{"compound": "zinc-blende GaAs", "space_group": "F-43m", "system": "shear strain of +3% between the [110] and [001] directions", "method": "PBE+D3", "remark": "without LO-TO splitting", "highest-frequency Γ mode without LO–TO splitting [cm-1]": 267, "measured": "unstrained GaAs (F-43m): highest zone-centre phonon 269 cm⁻¹ (far-infrared ellipsometry)"}